N12 gives tetragonal ordered Cs$_{0.5}$Rb$_{1.5}$Se [P$\bar{4}$m2] a volume of 45.1 Å³/atom.
HSE06 predicts that Hf2Si [I4/mcm] has a lowest zone-center optical phonon frequency (negative if imaginary) of 101.2 cm^-1.
PBEsol gives Zn2AlGaP2O2 [Pc] a volume of 15.4 Å³/atom.
PBEsol gives tetragonal AuCaSi$_3$ [I4mm] (on the lattice of CaCuSi3) (remark: doubtful) an intraband plasma energy for polarisation parallel to the c axis of 3.215 eV and a ρλ along the c-axis of 36.83 10⁻¹⁶ Ω m².
LDA predicts that rock-salt CaO [Fm-3m] (+0.8% biaxial strain in the (111) plane) (remark: without LO-TO splitting) has a top zone-centre optical mode of 284 cm^-1. In experiments on unstrained CaO (Fm-3m), the highest zone-centre phonon is 311 cm⁻¹.
vdW-DF3-opt1 gives monoclinic Ba$_2$PbS$_4$Sr [P2/m] a ΔH$_f$ of -1.90 eV/atom.
PBEsol predicts that V6RhCo [Pm-3] has an electronic density of states near the Fermi level (within about 0.2 eV) of 0.791 states/eV per atom.
HSE06 gives Ir5Pt3 [P4/mmm] (at 7.5 GPa) a calculated electronic band gap of 0.00 eV.
HSE06 predicts that BaZn2PtAu [I4mm] has a ΔH$_f$ of -0.60 eV/atom.
SevenNet-0+D3(BJ) (machine-learned potential) gives monoclinic GeMgO$_8$P$_2$ [C2/m] (-1% uniaxial strain along [001]) a volume of 10.5 Å³/atom.
r2SCAN predicts that WRu3 [I4/mmm] has an a-axis length of 3.828 Å, a lattice parameter c of 7.701 Å, a density of 14.33 g/cm³ and a mean nearest-neighbour distance of 2.707 Å.
HSE06 gives tetragonal CMgSnTi$_2$ [P4/mmm] an electronic density of states near the Fermi level (within about 0.4 eV) of 0.490 states/eV per atom.
PET-OMAD-S (machine-learned potential) gives monoclinic BaCaCs$_2$Se$_4$Zn [Cm] a volume of 35.1 Å³/atom.
HISS gives orthorhombic Ag$_3$Sn (+0.75% uniaxial strain along [010]) a volume of 19.0 Å³/atom. When unstrained Ag3Sn (Pmmn) is measured, the volume is 18.49 Å³/atom (diffraction).
MN12-SX predicts that hexagonal PPdY [P6$_3$/mmc] (remark: doubtful) has an electronic density of states near the Fermi level (within about 0.2 eV) of 0.245 states/eV per atom.
PBEsol gives Al5AgSe8 [F-43m] a conduction-band effective mass of 0.10 m₀.
evGW0@r2SCAN predicts that trigonal AlCNSi [P3m1] (at 8 GPa) has a calculated electronic band gap of 4.90 eV.
HISS predicts that rhombohedral Co$_2$LaSi [R$\bar{3}$m] has an electronic density of states near the Fermi level (within about 0.2 eV) of 0.370 states/eV per atom, an average band velocity magnitude at E$_F$ of 4.824 10⁵ m/s, a Hill shear modulus of 42.17 GPa, an aggregate Young's modulus Y (VRH) of 113.3 GPa, an elastic stiffness coefficient c$_{11}$ of 235.6 GPa and an elastic stiffness coefficient c$_{12}$ of 68.71 GPa.
SG4 predicts that monoclinic Ir$_2$ScTa [Pm] has a volume of 16.1 Å³/atom.
evGW@r2SCAN gives monoclinic GeMg$_2$O$_6$Si [C2/m] a calculated electronic band gap of 7.17 eV.
PBEsol gives rhombohedral Cd$_5$PbS$_6$ [R3] a lowest zone-center optical phonon frequency (negative if imaginary) of 34.20 cm^-1, a mean electronic dielectric constant ε$_∞$ of 6.445 and a n$_∞$ (orientational average) of 2.539.
PBEsol gives InCuOS [R-3m] a Hill shear modulus of 15.93 GPa, an aggregate Young's modulus Y (VRH) of 45.64 GPa, an elastic stiffness coefficient c$_{11}$ of 151.7 GPa, an elastic stiffness coefficient c$_{12}$ of 117.8 GPa, an elastic stiffness coefficient c$_{13}$ of 77.46 GPa and an elastic stiffness coefficient c$_{33}$ of 170.7 GPa.
LDA predicts that tetragonal CdMgSb$_4$Si$_2$ [I$\bar{4}$] has a calculated direct gap E$_g$,dir of 0.741 eV.
AM05 gives cubic AgAuNi$_2$ [Fm$\bar{3}$m] a volume of 13.5 Å³/atom.